C3GeSi3Sn in #156, +3% biaxial strain in (0001), no Poisson relaxation | PBEsol | D(E) averaged from about 0.2 eV below to about 0.2 eV above EF: 0.124 states/eV per atom | half-trace of the in-plane stress tensor (compression negative): 8.054 GPa
NbO4Y in #115, at a pressure of 12 GPa | PBE | (V − V0)/V0: -6.329 %
Li2MgO8P2Pb in #147, uniaxial strain ε = -1.6% along [11-20] | LDA (remark: doubtful) | effective mass of electrons: 0.73 m_0
MgCdSn2O6 in R3, -1% biaxial strain in the (0001) plane | SevenNet-0+D3(BJ) (machine-learned potential) | strain energy per atom: 2.258 meV per atom | half-trace of the in-plane stress tensor (compression negative): -2.949 GPa
CuInNi in #156 | LDA | D(E) averaged from about 0.2 eV below to about 0.2 eV above EF: 0.449 states/eV per atom
AsIn3Sb2 in #44 | r2SCAN | volume: 32.9 Å³ per atom
ordered Cd0.5Zn0.5O in #8, +1.5% (001) biaxial strain | r2SCAN0 | theoretical bandgap energy: 2.43 eV
FMnO in #62, -1.5% (100) biaxial strain | rev-vdW-DF2 | volume: 11.2 Å³ per atom
Mo2P4TaW in #38, -1% (001) biaxial strain | PBEsol | D(E) averaged from about 0.2 eV below to about 0.2 eV above EF: 0.460 states/eV per atom | strain energy per atom: 4.435 meV per atom | half-trace of the in-plane stress tensor (compression negative): -4.748 GPa
CSi in #119 | GFN1-xTB (tight binding) | volume: 11.5 Å³ per atom [expt.: CSi (R3m): volume 10.35 Å³/atom (diffraction)]
IrO2 in #136 | PBEsol | D(E) averaged from about 0.2 eV below to about 0.2 eV above EF: 0.474 states/eV per atom
Al2Co3Hf in #191 | MACE-MPA-0 (machine-learned potential) | ΔEf: -0.32 eV atom⁻¹